First-principles data

## YGaO2S (P4mm)
LMBJ results
calculated band-gap energy: 3.88 eV

## TiNb2Si2 (P4/mbm, tetragonal)
r2SCAN-L results
calculated band-gap energy: 0.00 eV

## LaZnSi (P63/mmc)
HSE12s results
calculated band-gap energy: 0.00 eV

## delafossite CuAlO2 (R-3m), -1% uniaxial strain along [0001]
CAM-B3LYP results
calculated band-gap energy: 6.98 eV

## Mo2Ru2CoIrSi6 (Fmm2, orthorhombic), strained +1.2% in shear between [010] and [001]
BEEF-vdW results
calculated band-gap energy: 0.00 eV

## Cs2RbKClF3 (Pm, monoclinic)
DD-RSH-CAM results
calculated band-gap energy: 9.39 eV

## Ba2AgCu (R3m, rhombohedral), -3% biaxial strain parallel to (11-20), zero out-of-plane strain
GGA-PBEsol results
calculated band-gap energy: 0.00 eV

## Rb2SeCl4IBr (I4mm), +2.4% biaxial strain in the (110) plane
GGA-PBEsol results
calculated band-gap energy: 1.69 eV

## MgPd5 (P-62m, hexagonal), lattice parameters set to RuPd5 values
HSE results
calculated band-gap energy: 0.00 eV

## CsSrTlCl6 (P312)
GW (G₀W₀@HSE06) results
calculated band-gap energy: 5.52 eV

## Li2In2S3Se (C2)
RS-DDH results
calculated band-gap energy: 3.44 eV

## ordered Ba0.5Ca0.5S (R-3m, rhombohedral), lattice parameters set to SrCaS2 values
GLLB-SC results
calculated band-gap energy: 3.83 eV

## ordered In0.25Al0.75N (P3m1, trigonal)
GLLB-SC results
calculated band-gap energy: 2.65 eV

## Co2Zn2Ge (P-3m1, trigonal)
LDA+SOC results
calculated band-gap energy: 0.00 eV

## In3B2As5 (Imm2, orthorhombic)
MS0 results
calculated band-gap energy: 0.20 eV

## Sr4Mn4SnGe3 (I4mm, tetragonal)
GGA-PBEsol results
remark: not the ground state
calculated band-gap energy: 0.00 eV

## Sc4PAsBi2 (P2/m, monoclinic), strained +1.8% in shear between [010] and [001]
r²SCAN results
calculated band-gap energy: 0.00 eV

## RuAsSe (P2_1/c, monoclinic)
DD-RSH-CAM results
calculated band-gap energy: 1.15 eV

## fergusonite LuNbO4 (C2/c), +2% biaxial strain in the (001) plane
HSE results
calculated band-gap energy: 5.46 eV

## Rh2B (Pnnm, orthorhombic)
HSE results
calculated band-gap energy: 0.00 eV

## Hg2Zn2S3Te (P3m1)
DFT-LDA results
calculated band-gap energy: 0.00 eV

## BiAsTa2O8 (P-1, triclinic)
DD-r2SCANH results
calculated band-gap energy: 4.65 eV

## CaPd2Pb (Immm)
DFT-LDA results
calculated band-gap energy: 0.00 eV

## beryllium telluride (P4_2/mnm, tetragonal)
HSE results
calculated band-gap energy: 2.67 eV
experiment: BeTe (zincblende, F-43m): band gap 2.7 eV